Simulation summary

According to GGA-PBE, NbKS3 (#160) has a unit-cell edge length a of 6.933 angstrom, a unit cell dimension c of 8.727 angstrom, a density of 3.129 g/cm3, an average nearest-neighbour interatomic distance of 2.513 angstrom and an avg. distance from K to its 12 NNs of 3.499 angstrom.
According to r²SCAN, the O_N defect (site 1 of 3) in Hf3CN2 (#10) (25% O-doped) has a unit-cell edge length a of 5.610 angstrom, a lattice parameter b of 3.223 angstrom, a unit cell dimension c of 7.858 angstrom, a mean distance between the dopant and its 6 nearest neighbours of 2.349 angstrom and a relative change in volume per atom of 0.335 %.
According to LDA, C15 Ru2La (#227) has a unit-cell edge length a of 7.549 angstrom. In the lab, it shows a = 7.702 Å (cubic Laves phase, MgCu2 type).
According to GGA-PBE, zabuyelite (Li2CO3) (C2/c) has a unit-cell edge length a of 8.372 angstrom, a lattice parameter b of 5.016 angstrom, a unit cell dimension c of 6.320 angstrom, a density of 2.025 g/cm3, an average nearest-neighbour interatomic distance of 1.500 angstrom and a conventional unit-cell parameter β of 114.1 °. Measurements on it find a = 8.361, b = 4.977, c = 6.196 Å (298 K, neutron powder diffraction, on the paper's own axes) and a density of 2.11 g/cm³ (273 K).
According to GGA-PBE, the Cl_S defect in a sheet of ordered Ta2Se0.5S0.5 (1 in every 4 substituted) has a unit-cell edge length a of 3.349 angstrom, a z_max − z_min of the atomic positions of 8.205 angstrom, a mean distance between the dopant and its 5 nearest neighbours of 3.090 angstrom and a relative change in area per atom of -0.767 %.
According to GGA-PBEsol, Si substituting for Ga (site 2 of 2) in Ga2AlP3 (P3m1) (25% Si) has a unit-cell edge length a of 3.875 angstrom, a unit cell dimension c of 9.196 angstrom, a mean distance between the dopant and its 4 nearest neighbours of 2.285 angstrom and a relative change in volume per atom of -1.385 %.
At the PBE+D3(BJ) level, Sb2Se2Te (#160) (ε_biaxial = +3%, strain plane (0001)) shows a unit-cell edge length a of 4.230 angstrom and a unit cell dimension c of 27.88 angstrom. As measured, unstrained Sb2Se2Te (R3m) has a = 4.112, c = 29.495 Å (diffraction).
According to GGA-PBE, L12 Cu3Pd has a unit-cell edge length a of 3.715 angstrom, a density of 9.619 g/cm3, an average nearest-neighbour interatomic distance of 2.627 angstrom and a separation of the closest pair of atoms of 2.627 angstrom. In experiments on Cu3Pd (Pm-3m), a = 3.662 Å (α', ordered Cu3Au type).
At the rev-vdW-DF2 level, Cr3CoS4Br4 (Amm2) shows a unit-cell edge length a of 4.641 angstrom, a lattice parameter b of 6.958 angstrom, a unit cell dimension c of 15.88 angstrom, a density of 4.291 g/cm3, an average nearest-neighbour interatomic distance of 2.368 angstrom and an average layer-to-layer distance of 7.941 angstrom.
According to LDA, Ni2PdCo2 (#107) has a unit-cell edge length a of 2.506 angstrom, a unit cell dimension c of 17.47 angstrom, a density of 10.34 g/cm3, an average nearest-neighbour interatomic distance of 2.428 angstrom and a separation of the closest pair of atoms of 2.392 angstrom.
At the GGA-PBEsol level, TaZr4C5 (#139) shows a unit-cell edge length a of 3.267 angstrom, a unit cell dimension c of 23.07 angstrom, a density of 8.169 g/cm3, an average nearest-neighbour interatomic distance of 2.272 angstrom and a separation of the closest pair of atoms of 2.215 angstrom.
At the rev-vdW-DF2 level, ordered MoTe1.5S0.5 (#8) shows a unit-cell edge length a of 28.34 angstrom, a lattice parameter b of 3.439 angstrom, a unit cell dimension c of 5.940 angstrom, a density of 7.101 g/cm3, an average nearest-neighbour interatomic distance of 2.572 angstrom and a conventional unit-cell parameter β of 101.4 °.
According to GGA-PBEsol, the Si_Al defect (site 1 of 2) in Al2ZnSe2Te2 (#5) (25% Si-doped) has a unit-cell edge length a of 8.202 angstrom, a lattice parameter b of 11.10 angstrom, a unit cell dimension c of 5.833 angstrom, a mean distance between the dopant and its 4 nearest neighbours of 2.541 angstrom and a relative change in volume per atom of 0.049 %.
At the GGA-PBEsol level, LaYTa2O8 (C2) shows a unit-cell edge length a of 7.052 angstrom, a lattice parameter b of 11.13 angstrom and a unit cell dimension c of 5.087 angstrom.
According to GGA-PBEsol, the Co_Ni defect (12-fold site) in Al5Cu3Ni2 (#8) (25% Co-doped) has a unit-cell edge length a of 11.78 angstrom, a lattice parameter b of 3.987 angstrom, a unit cell dimension c of 6.663 angstrom, a mean distance between the dopant and its 12 nearest neighbours of 2.556 angstrom and a relative change in volume per atom of -0.158 %.
At the GGA-PBE level, Ge4SnC3 (#156) shows a unit-cell edge length a of 3.514 angstrom and a unit cell dimension c of 12.12 angstrom.
At the GGA-PBEsol level, ordered Zr0.5Ti0.5O2 (#12) shows a unit-cell edge length a of 10.87 angstrom, a lattice parameter b of 3.886 angstrom and a unit cell dimension c of 7.769 angstrom.
According to r²SCAN, the Zn_Al defect (site 5 of 6) in Al6PAs5 (#6) (1 in every 12 substituted) has a unit-cell edge length a of 6.886 angstrom, a lattice parameter b of 3.992 angstrom, a unit cell dimension c of 9.788 angstrom, a mean distance between the dopant and its 4 nearest neighbours of 2.431 angstrom and a relative change in volume per atom of -0.130 %.
At the GGA-PBE level, ordered Ga0.5Al0.5Sb (#8) shows a unit-cell edge length a of 14.57 angstrom, a lattice parameter b of 4.396 angstrom, a unit cell dimension c of 7.607 angstrom, a density of 4.710 g/cm3, an average nearest-neighbour interatomic distance of 2.689 angstrom and a conventional unit-cell parameter β of 100.1 °.
At the GGA-PBE level, Li substituting for Zn in Mg4ZnO5 (I4/m) (1 in 4) shows a unit-cell edge length a of 6.752 angstrom, a unit cell dimension c of 4.237 angstrom, a mean distance between the dopant and its 6 nearest neighbours of 2.187 angstrom and a relative change in volume per atom of -0.734 %.
According to GGA-PBEsol, the Cd_In defect in bcc In (1 in every 32 substituted) has a unit-cell edge length a of 3.720 angstrom, a mean distance between the dopant and its 8 nearest neighbours of 3.169 angstrom and a relative change in volume per atom of -0.379 %.
At the GGA-PBEsol level, SnS2 (#227) shows a unit-cell edge length a of 10.34 angstrom, a density of 4.390 g/cm3, an average nearest-neighbour interatomic distance of 2.570 angstrom and a separation of the closest pair of atoms of 2.570 angstrom. When SnS2 (berndtite, P-3m1) is measured, the density is 4.5 g/cm³ (synthetic).
According to GGA-PBEsol, the N_O defect (site 4 of 4) in ScYSi2O7 (#5) (4.76% N-doped) has a unit-cell edge length a of 6.672 angstrom, a lattice parameter b of 8.731 angstrom, a unit cell dimension c of 4.715 angstrom, an average distance from the impurity site to its closest neighbour of 1.707 angstrom and a relative change in volume per atom of 0.915 %.
According to r²SCAN, ordered Si0.5Ge0.5 (#186) has a unit-cell edge length a of 3.915 angstrom, a unit cell dimension c of 12.86 angstrom, a density of 3.918 g/cm3, an average nearest-neighbour interatomic distance of 2.394 angstrom and a shortest distance between non-H atoms of 2.382 angstrom.
At the GGA-PBE level, ordered Ge0.125Si0.875 (#35) shows a unit-cell edge length a of 3.882 angstrom, a lattice parameter b of 9.484 angstrom, a unit cell dimension c of 9.545 angstrom, a density of 2.544 g/cm3, an average nearest-neighbour interatomic distance of 2.368 angstrom and an avg. distance from Ge to its 4 NNs of 2.422 angstrom.
According to GGA-PBE, Cr3Si-type Ta3Si has a unit-cell edge length a of 5.123 angstrom.
At the GGA-PBE level, ordered InAs0.75Sb0.25 (#38) shows a unit-cell edge length a of 4.457 angstrom, a lattice parameter b of 8.921 angstrom and a unit cell dimension c of 12.61 angstrom.
At the GGA-PBE level, ordered Ge0.5SiSn0.5C (#156) shows a unit-cell edge length a of 3.524 angstrom, a unit cell dimension c of 8.818 angstrom, a density of 4.756 g/cm3, an average nearest-neighbour interatomic distance of 2.003 angstrom and a separation of the closest pair of atoms of 1.868 angstrom.
At the LDA level, TiHf2NbO8 (C2/m) shows a unit-cell edge length a of 9.460 angstrom, a lattice parameter b of 6.167 angstrom and a unit cell dimension c of 4.731 angstrom.
According to LDA, GaSiGe2 (#1) has a unit-cell edge length a of 5.512 angstrom, a lattice parameter b of 7.048 angstrom and a unit cell dimension c of 7.055 angstrom.
According to rev-vdW-DF2, the Mo_Nb defect in NbYSe4 (#10) (1 in every 4 substituted) has a unit-cell edge length a of 5.977 angstrom, a lattice parameter b of 3.704 angstrom, a unit cell dimension c of 6.699 angstrom, a mean distance between the dopant and its 6 nearest neighbours of 2.588 angstrom and a relative change in volume per atom of -1.183 %.
At the PBE+D3(BJ) level, Pt2SnS3Se3 (#8) shows a unit-cell edge length a of 12.38 angstrom, a lattice parameter b of 3.703 angstrom, a unit cell dimension c of 8.185 angstrom, a density of 7.526 g/cm3, an average nearest-neighbour interatomic distance of 2.452 angstrom and a conventional unit-cell parameter β of 97.84 °.